{"compound": "Pd₇Pb₈", "space_group": "P2/m", "method": "PET-MAD-S 1.6 (machine-learned potential)", "bulk modulus B [GPa]": 76}
{"compound": "K₃Ta₂BiO₉", "space_group": "P3̄m1", "system": "W replacing Ta (W_Ta), 1 of 4 replaced", "method": "mBEEF", "net spin magnetisation per cell [Bohr magnetons]": 0.937, "maximum site-projected spin moment [Bohr magnetons]": 0.231}
{"compound": "Sr₈AuP₅", "space_group": "I4̄", "system": "Se replacing P (Se_P) (site 2 of 2), 1 of 10 replaced", "method": "MACE-MPA-0 (machine-learned potential)", "substitution energy [eV]": -1.67}
{"compound": "TiVFeCo", "space_group": "F-43m", "system": "Sc substituting for Ti, 1 in 8", "method": "PET-OMat-S (machine-learned potential)", "substitution energy [eV]": 0.54}
{"compound": "Ca₂Pd₆As₃", "space_group": "P6̄2m", "system": "(101̄0) slab, t_film = 6.3 Å", "method": "DFT-r2SCAN", "avg. NN distance r_NN [angstrom]": 2.539, "separation of the film's two opposite outermost atomic planes [angstrom]": 4.821, "minimum nearest-neighbour distance [angstrom]": 2.437}
{"compound": "lead dioxide (PbO₂)", "space_group": "Pnnm", "system": "F replacing O (F_O), 1 of 16 replaced", "method": "DFT-PBEsol", "substitution energy [eV]": -2.15}
{"compound": "NaLiTe", "space_group": "P4/nmm", "method": "DFT-r2SCAN", "V/N [Å³ per atom]": 25.0, "lab value": "NaLiTe (Pnma): volume = 25.07 Å³/atom (diffraction)"}
{"compound": "YSc2Hf3N6", "space_group": "C2/m", "system": "neutral Hf-on-Sc antisite, 36-atom cell, from the pure elements", "method": "DFT-HSE06", "remark": "doubtful: it includes the strain energy of another functional's geometry", "E_f [eV]": 0.79}
{"compound": "Hf₅Ru₄Co", "space_group": "P4/mmm", "system": "(110) slab, t_film = 9.1 Å", "method": "BEEF-vdW", "electronic DOS in a window of about ±0.2 eV centered on the Fermi energy [states/eV per atom]": 0.551}
{"compound": "Hf3TaSe8", "space_group": "P2/m", "system": "sheet, 1 layer", "method": "rVV10", "electronic DOS in a window of about ±0.2 eV centered on the Fermi energy [states/eV per atom]": 0.318}
{"compound": "Zr₂GaS₄", "space_group": "P2/m", "method": "DFT-r2SCAN", "electronic DOS in a window of about ±0.4 eV centered on the Fermi energy [states/eV per atom]": 0.312}
{"compound": "barium tellurate (BaTeO₄)", "space_group": "P2₁/c", "system": "H replacing O (H_O) (site 3 of 4), 1 of 32 replaced", "method": "TM", "net spin magnetisation per cell [Bohr magnetons]": 1, "maximum site-projected spin moment [Bohr magnetons]": 0.198}
{"compound": "cryolite-type sodium hexafluoroscandate", "system": "(001) slab, t_film = 12.2 Å", "method": "r²SCAN+D3(BJ)", "EA [eV]": 0.64}
{"compound": "GdCoSi3", "space_group": "I4mm", "system": "Al substituting for Si (5-fold site), 1 in 15", "method": "DFT-r2SCAN", "substitution energy [eV]": 0.40}
{"compound": "LaFeCN", "space_group": "P4/nmm", "method": "DFT-r2SCAN", "electronic DOS in a window of about ±0.2 eV centered on the Fermi energy [states/eV per atom]": 0.383}
{"compound": "Y₂TeSe", "space_group": "P4mm", "system": "neutral Se-on-Te antisite (Se_Te), 32 atoms per supercell, pure elements as reference", "method": "PET-OMAD-S (machine-learned potential)", "remark": "doubtful", "E_f [eV]": -1.07}
{"compound": "LaY₃Ga₄", "space_group": "P4/mmm", "system": "Al replacing Ga (Al_Ga), 1 of 16 replaced", "method": "DFT-PBEsol", "electronic DOS in a window of about ±0.4 eV centered on the Fermi energy [states/eV per atom]": 0.512}
{"compound": "In₄GaP₅", "space_group": "I4̄m2", "method": "DFT-HSE06", "calculated band-gap energy [eV]": 1.49, "lab value": "Ga0.2In0.8P (alloy, F-43m): band gap = 1.54 eV (single crystal, 300 K, direct, absorption)"}
{"compound": "MgZn₆Ga₂", "space_group": "Immm", "system": "(010) slab, t_film = 14.9 Å", "method": "BLYP", "electronic DOS in a window of about ±0.2 eV centered on the Fermi energy [states/eV per atom]": 0.284}
{"compound": "Rb₄SSe", "space_group": "R3̄m", "system": "(112̄0) slab, t_film = 8.3 Å", "method": "DFT-HSE06", "EA [eV]": 1.59}
{"compound": "Pb₂SnSeTe₂", "space_group": "P3m1", "method": "DFT-r2SCAN", "V/N [Å³ per atom]": 32.2}
{"compound": "Mg4Pt4Zn3In", "space_group": "P-43m", "method": "DFT-HSE06", "V/N [Å³ per atom]": 19.4}
{"compound": "Sc₄HfAl₂", "space_group": "R3̄m", "system": "(0001) slab, t_film = 7.3 Å", "method": "DFT-HSE06", "calculated band-gap energy [eV]": 0.00}
{"compound": "TiSiC₂", "space_group": "P4̄m2", "system": "neutral C monovacancy (V_C) (next to 2 Si and 2 Ti), 32-site supercell", "method": "CAM-B3LYP", "remark": "doubtful", "calculated widest DOS gap near the Fermi level E_F [eV]": 0.739, "net spin magnetisation per cell [Bohr magnetons]": 0.000}
{"compound": "rock-salt YN", "space_group": "Fm-3m", "system": "Sc substituting for Y, 1 in 16", "method": "PET-OMat-S (machine-learned potential)", "substitution energy [eV]": 0.05}
{"compound": "LuAlO3", "space_group": "Pnma", "method": "DFT-HSE06", "calculated band-gap energy [eV]": 7.73}
{"compound": "cadmium telluride (CdTe)", "system": "W replacing Cd (W_Cd), 1 of 16 replaced", "method": "DFT-r2SCAN", "lattice parameter a [angstrom]": 6.541, "average bond length at the dopant site (4 nearest neighbors) [angstrom]": 2.644, "atomic volume change ΔΩ/Ω_0 [%]": -0.758}
{"compound": "InGaSSe₂", "space_group": "R3m", "method": "PET-OMat-S+D3(BJ) (machine-learned potential)", "G_VRH [GPa]": 17.50, "Hill-averaged Young's modulus [GPa]": 44.50, "elastic stiffness c11 [GPa]": 91.83, "elastic stiffness c12 [GPa]": 32.25, "elastic stiffness c13 [GPa]": 14.75, "elastic stiffness c33 [GPa]": 31.65}
{"compound": "ZrNb₃N₄", "space_group": "P6̄m2", "system": "(112̄0) slab, t_film = 6.0 Å", "method": "DFT-PBEsol", "surface energy [J/m²]": 2.78}
{"compound": "RbKZn₂P₂", "space_group": "P3̄m1", "system": "(112̄0) slab, t_film = 4.0 Å", "method": "DFT-PBEsol", "EA [eV]": 1.62}
{"compound": "Fe₄Pt", "space_group": "I4/m", "system": "(110) slab, t_film = 9.2 Å", "method": "r²SCAN+rVV10", "electron work function [eV]": 3.82}
{"compound": "Sc₂HfIn", "space_group": "P4/mmm", "system": "(110) slab, t_film = 9.2 Å", "method": "DFT (LDA)", "electron work function [eV]": 3.26}